Ni7Co2Mn3 [No. 10], (001)-plane biaxial strain: -1.6% by GGA-PBEsol => volume per atom 10 Å3/atom
GaInAsSb [No. 25] by GGA-PBEsol => volume per atom 28 Å3/atom
cubic BP by GGA-PBEsol => volume per atom 12 Å3/atom; vs observed: volume 11.77 Å³/atom (diffraction)
Pb2GeSi5 [Cmm2], +0.8% uniaxial strain along [001] by PET-OMat-S (machine-learned potential) => volume per atom 26 Å3/atom